Q: What does r2SCAN meta-GGA give for dolomite (C₂CaMgO₆)?
A: The volume is 10.6 Å3/atom.
In experiments on it, the volume is 10.67 Å³/atom (diffraction).

Task: estimate the r2SCAN meta-GGA result for hexagonal C₂SiZr₃ (space group P6₃/mmc, hexagonal).
Answer: volume 15.2 Å3/atom

Q: What does HSE06+D3 give for trigonal ordered MoTe₁.₅Se₀.₅ (space group P3m1, trigonal)?
A: The volume is 21.8 Å3/atom.

Task: estimate the r2SCANh result for Li2CdTiO4 (space group I-42m).
Answer: volume 11.8 Å3/atom

Q: What does HSE06 hybrid DFT give for tetragonal Ca₃O₈Ta₂ (space group I4₁/a, tetragonal)?
A: The volume is 13.2 Å3/atom.

Task: estimate the r2SCAN+D4 result for skippenite (Bi₂Se₂Te) (space group R3̄m, rhombohedral).
Answer: volume 31.2 Å3/atom
As measured, Bi2Se2Te (R-3m) has a volume of 29.43 Å³/atom (diffraction).

Q: What does r2SCAN meta-GGA give for Cd3Se2S (space group Cc)?
A: The volume is 27.6 Å3/atom.

Q: What does r2SCAN meta-GGA give for orthorhombic ordered Hf₀.₅Ti₀.₅O₂ (space group P2₁2₁2, orthorhombic)?
A: The volume is 11.2 Å3/atom.

Task: estimate the r2SCAN meta-GGA result for La6Pt4Bi (space group Cmcm).
Answer: volume 30.3 Å3/atom

Task: estimate the r2SCAN+U result for monoclinic Mo₉O₂₆ (space group P2/c, monoclinic).
Answer: volume 14.3 Å3/atom
Measurements on it find a volume of 13.86 Å³/atom (diffraction).

Task: estimate the r2SCAN meta-GGA result for tetragonal AlGeSm (space group I4₁md, tetragonal).
Answer: volume 21.6 Å3/atom

Q: What does r2SCANh give for cubic Al₅O₁₂Sc₃ (space group Ia3̄d, cubic)?
A: The volume is 9.9 Å3/atom.

Task: estimate the HSE06 hybrid DFT result for orthorhombic Sn₂Te₃ (space group Pnma, orthorhombic).
Answer: volume 33.7 Å3/atom

Task: estimate the r2SCAN meta-GGA result for cubic MoZn₇ (space group Fm3̄m, cubic).
Answer: volume 14.3 Å3/atom

Q: What does r2SCAN meta-GGA give for tetragonal B₄Co₄TaY (space group P4/mmm, tetragonal)?
A: The volume is 10.6 Å3/atom.

Q: What does r2SCAN+rVV10 give for tetragonal Bi₂OSrTi₂ (space group P4/mmm, tetragonal)?
A: The volume is 22.8 Å3/atom.

Task: estimate the r2SCAN meta-GGA result for Fe2Co3Ge (space group P-3m1).
Answer: volume 11.6 Å3/atom

Q: What does r2SCAN+rVV10 give for tetragonal In₄MgNi (space group P4/mmm, tetragonal)?
A: The volume is 22.9 Å3/atom.

Q: What does HSE06 hybrid DFT give for Sr4(CN2)N2 (space group Pnma)?
A: The volume is 18.9 Å3/atom.
Experiment gives Sr4(CN2)N2 (Pnma) a volume of 18.72 Å³/atom (150 K, diffraction).

Q: What does r2SCAN meta-GGA give for rhombohedral O₅Sc₂Zn₂ (space group R3m, rhombohedral)?
A: The volume is 12.2 Å3/atom.

Q: What does r2SCAN+rVV10 give for tetragonal ordered Hg₀.₅Zn₀.₅SnAs₂ (space group I4̄, tetragonal)?
A: The volume is 26.5 Å3/atom.

Q: What does PBE0 give for Hf3SnO8 (space group P2)?
A: The volume is 12.2 Å3/atom.

Q: What does r2SCAN meta-GGA give for trigonal CuSScSe (space group P3m1, trigonal)?
A: The volume is 19.7 Å3/atom.

Q: What does r2SCAN meta-GGA give for orthorhombic Ge₂Lu (space group Cmcm, orthorhombic)?
A: The volume is 20.0 Å3/atom.